formula & space group & theory & volume [Å³ per atom] & experiment \\
\hline
NbSn2PtTe8 & P2/m & SCAN+rVV10 & 29 & - \\
ordered InP$_{0.75}$Sb$_{0.25}$ & #160 & PET-OMat-S (machine-learned potential) & 29 & - \\
YZrZn$_{2}$ & #225 & r²SCAN & 20 & - \\
SrSeO4 & I41/a & MACE-MPA-0 (machine-learned potential) & 15 & SrSeO4 (P21/c): volume = 14.52 Å³/atom (diffraction) \\
ordered In$_{0.625}$Ga$_{0.375}$P$_{0.5}$As$_{0.5}$ & #8 & r²SCAN & 25 & - \\
TaNi$_{2}$Si$_{2}$ & #69 & HISS & 12 & - \\
W$_{3}$Pd & #223 & LAK & 16 & - \\
Al$_{2}$S$_{2}$Se & #109 & WC & 24 & - \\
YLuF$_{6}$ & #225 & GGA-PBEsol & 20 & - \\
Ru$_{4}$AlGe$_{5}$ & #38 & PET-OMat-S (machine-learned potential) & 15 & - \\
CdZn$_{2}$SeTe$_{2}$ & #119 & GGA-PBEsol & 28 & - \\
Ti6N2O & P-31m & GGA-PBEsol & 12 & - \\
BaBi2O4 & C2/m & rev-vdW-DF2 & 19 & - \\
Co$_{4}$Fe$_{4}$Pd$_{3}$PtNi$_{4}$ & #12 & GGA-PBEsol & 12 & - \\
Hf$_{2}$PdNiSi$_{2}$ & #160 & MACE-MPA-0 (machine-learned potential) & 17 & - \\
BaTeSe$_{2}$ & #15 & r²SCAN & 34 & - \\